Computed values

crystal, space group, system, method, remark, result, experiment
PtTe2, P-3m1, "-2.4% biaxial strain in the (0001) plane, other dimensions held", HSE06, -, theoretical bandgap energy 0.00 eV, "PtTe2 (layered 1T, P-3m1): band gap = 0.5 eV (monolayer, scanning tunneling spectroscopy)"
BiSbAlS4Cl, "Cm, No. 8", -, v2-sregTM, -, conduction-band effective mass 0.39 mₑ, -
SrIrZn2, "R3m, No. 160", -1.5% (0001) biaxial strain, r²SCAN, -, unit cell dimension a 4.291 Å; lattice constant c 16.27 Å; mass per unit volume 7.883 g/cm3; ⟨dNN⟩ 2.652 Å; minimum first-shell distance around Sr 3.067 Å; maximum distance from Sr to its first-shell neighbors 3.419 Å, -
TiMo2Cu, "F-43m, No. 216", -, vdW-DF-cx, doubtful: it includes the strain energy of another functional's geometry, heat of formation 0.06 eV/atom, -
L10 AuCu, "P4/mmm, No. 123", -, N12, -, lowest zone-center optical phonon frequency (negative if imaginary) 159.4 cm^-1, -
TiSiC2, "P3m1, No. 156", under an applied pressure of 12 GPa, PET-OMAD-S (machine-learned potential), -, "Tr(κL)/3 at 300 K 40.74 W/m-K; κph(300 K) perpendicular to the c axis 51.40 W/m-K; lattice thermal conductivity κL along c at 300 K 19.43 W/m-K; isotopically pure lattice thermal conductivity κ_pure at 300 K, averaged over x, y and z 42.27 W/m-K", -
Nb3SeS8, "C2/m, No. 12", -, rVV10, -, lowest zone-center optical phonon frequency (negative if imaginary) -32.08 cm^-1, -
W2V2Si3Ge, "Pm, No. 6", same cell size and shape as W2Ti2Si3Ge, PBEsol, -, N(E) within ~0.2 eV of EF 0.779 states/eV per atom, -
CuAu-I GaAlAs2, -, -1.5% (100) biaxial strain, r²SCAN, -, theoretical bandgap energy 1.31 eV, -
In3Ga2P5, "I-4m2, No. 119", -, GFN1-xTB (tight binding), -, lowest zone-center optical phonon frequency (negative if imaginary) 49.66 cm^-1, -
Ga2Al3As3Sb2, "Imm2, No. 44", -, r²SCAN, without LO-TO splitting, highest Γ-point phonon frequency 369 cm^-1, -
WRh4, "I4/mmm, No. 139", -, LAK, -, mean atomic volume 14.9 A^3/atom, -